Computed values

Within r2SCAN+D3(BJ), Cl2Ti (Fmm2, #42) ((010)-plane biaxial strain: +0.5%) (remark: doubtful) is found to have a mean electron mass of 1.20 m_e.

Within vdW-DF3-opt2, zircon-type O4ScV is found to have a calculated band gap of 2.57 eV. In experiments on it, the optical gap is 3.49 eV (77 K, lowest band of the luminescence excitation spectrum).

AuGa12PtSr2 (I4/mmm, #139) ((100)-plane biaxial strain: +1%) was studied in DFT (r2SCAN), where its volume equals 19.9 Å³/atom.

Al2LaO6Sc (P4/mmm, #123) (under an applied pressure of 9 GPa) was studied in r2SCAN+rVV10, where its mean electron mass equals 0.77 m_e.

BiPSSr4 (I4mm, #107) (under an applied pressure of 2 GPa) was studied in hybrid DFT (HSE06), where its mean electron mass equals 0.14 m_e.

Within PET-OMat-S (machine-learned potential), Sc2Se2Te (Immm, #71) ((001) biaxial strain, ε∥ = +1%, ε⊥ = 0) is found to have an energy relative to the unstrained cell of 2.097 meV/atom and a mean in-plane stress, positive in tension of 1.202 GPa.

Fe7Ni2 (P-3m1, #164) ((0001)-plane biaxial strain: +1.2%) was studied in DFT (PBEsol), where its density of states within about 0.2 eV of the Fermi level equals 1.124 states/eV per atom, its spin polarisation near the Fermi level equals -67.39 %, its largest spin moment on one atom equals 2.630 μB, its magnetocrystalline anisotropy (positive for an easy axis) equals -0.022 meV/atom, its magnetocrystalline anisotropy per volume (positive for an easy axis) equals -0.313 MJ/m³ and its orbital moment of the most magnetic element equals 0.047 μB.

Co3V (I4/mmm, #139) (same cell size and shape as VPd3) was studied in mBEEF (remark: doubtful: the run may have ended in a false, metastable or unconverged electronic or spin state), where its density of states within about 0.2 eV of the Fermi level equals 1.092 states/eV per atom, its mean Fermi velocity equals 1.755 10⁵ m/s, its spin polarisation near the Fermi level equals 25.71 % and its largest spin moment on one atom equals 1.770 μB.

Within hybrid DFT (HSE06), AsFHfO4 (C2/m, #12) is found to have a calculated smallest direct gap of 6.766 eV.

h-Al2Ti (+2.25% shear deformation between [001] and [010]) was studied in MACE-MPA-0 (machine-learned potential), where its energy relative to the unstrained cell equals 2.475 meV/atom and its shear stress equals 2.237 GPa.

GaGe4In3O14 (R-3m, #166) was studied in hybrid DFT (HSE06), where its calculated band gap equals 3.02 eV.

C10H2CuF12O4 (P-1, #2) (under an applied pressure of 1 GPa) was studied in DD-r2SCANH, where its calculated band gap equals 5.81 eV.

CdPb2SnTe4 (R-3m, #166) was studied in BEEF-vdW, where its mean electron mass equals 0.14 m_e.

Within PBEsol+D3, C9H7N3OS (P-1) (remark: doubtful) is found to have a mean electron mass of 5.13 m_e.

Within HSE06+D3, thiourea (CH4N2S) (Pnma, #62) is found to have a calculated band gap of 4.61 eV.

Within DFT (PBEsol), CrMn6Mo3V2 (I4mm, #107) (under an applied pressure of 3 GPa) is found to have a density of states within about 0.4 eV of the Fermi level of 1.073 states/eV per atom.